DFT results

* WMoSSe3 (space group P21/m), at 0.5 GPa: r²SCAN+D3(BJ) harmonic mean of the directional hole effective masses 0.832 m0
* MgHgGe2P4 (space group I-4): WC harmonic mean of the directional hole effective masses 0.234 m0
* α-germanium(II) sulfide, under +1.8% shear between [010] and [001]: rev-vdW-DF2 harmonic mean of the directional hole effective masses 0.436 m0, median ħω of optical transitions 3.650 eV, strain energy 0.935 meV atom⁻¹, σ_shear 0.792 GPa [experiment: unstrained GeS (orthorhombic layered, Pnma): hole mass = 1.59 m_e (along b, 77 K, ARPES)]
* Ca2AlBiO6 (space group I4/m): r²SCAN (remark: doubtful) harmonic mean of the directional hole effective masses 1.758 m0
* Zn6TeS5 (space group P31m): LDA harmonic mean of the directional hole effective masses 0.396 m0, GH 30.75 GPa, Hill Young's modulus EH 81.45 GPa, elastic constant C11 120.7 GPa, elastic constant C12 59.94 GPa
* ullmannite-type IrBiS: GGA-PBEsol harmonic mean of the directional hole effective masses 0.401 m0
* Bi2CN2O2 (space group P63/mmc): GAM harmonic mean of the directional hole effective masses 1.711 m0, GH 23.24 GPa, Hill Young's modulus EH 64.08 GPa, elastic constant C11 121.8 GPa, elastic constant C12 58.22 GPa
* ordered Cd0.75Zn0.25Se0.625Te0.375 (space group P3m1): r²SCAN harmonic mean of the directional hole effective masses 0.312 m0
* ordered YGa0.5Al0.5N2 (space group C2/m): TASK harmonic mean of the directional hole effective masses 0.600 m0
* ScB4N5 (space group Imm2): r²SCAN (remark: doubtful) harmonic mean of the directional hole effective masses 1.039 m0
* t-zirconium oxide: GGA-PBEsol (remark: doubtful) harmonic mean of the directional hole effective masses 1.556 m0
* Si3TeO8 (space group C2): GGA-PBEsol (remark: doubtful) harmonic mean of the directional hole effective masses 2.835 m0